DFT results

## gallium aluminum nitride GaAl₂N₃ (Cmc2₁, orthorhombic), under +4.5% shear between [010] and [100]
PBE0@PBE results
calculated E_gap: 5.36 eV
expt.: GaAl2N3 (alloy, P63mc): band gap = 4.87 eV (film, optical transmittance and reflectance)

## Al2 As3 P3 Sb4 (P3m1, trigonal)
RPBE results
remark: doubtful: the gap is so narrow that the bands may be crossed or inverted
calculated E_gap: 0.05 eV

## Ru-Ag compound RuAg (P4/mmm, tetragonal)
DFT (PBE) results
calculated E_gap: 0.00 eV

## lead yttrium bismuth oxide Pb₂YBiO₆ (P4/mmm, tetragonal)
r2SCAN meta-GGA results
remark: doubtful: the gap is so narrow that the bands may be crossed or inverted
calculated E_gap: 0.10 eV

## strontium titanium zirconium oxide Sr₂TiZrO₆ (P4/mmm, tetragonal), in the Ca₂TiZrO₆ lattice
HSE06 hybrid DFT results
calculated E_gap: 3.95 eV

## barium zirconium telluride BaZrTe₃ (P6₃/mmc, hexagonal)
r²SCAN+SOC results
calculated E_gap: 0.00 eV

## B1 sodium bromide
HSE06 hybrid DFT results
calculated E_gap: 5.29 eV
expt.: band gap = 7.1 eV

## Mo5Ag2 (Fmmm), -1.5% biaxial strain in the (001) plane
DFT (PBEsol) results
calculated E_gap: 0.00 eV